Computed values

- ZrTiGa in P4/nmm, #129: r²SCAN magnetization M 0.29 Bohr magnetons per atom
- CaMoO4 in P4/nbm: r²SCAN cell volume per atom 12.8 Å³ per atom; vs measured: CaMoO4 (I41/a): volume = 12.99 Å³/atom (298 K, diffraction)
- layered LiVO$_{2}$ in R$\bar{3}$m, #166: PBE+U (remark: without LO-TO splitting) highest-frequency Γ mode without LO–TO splitting 564 cm^-1
- YCuS$_{2}$ in P2$_{1}$2$_{1}$2$_{1}$, #19: r²SCAN density 4.20 g/cm^3, decomposition energy (negative if stable) 41 meV atom⁻¹, E$_{coh}$ 5.04 eV atom⁻¹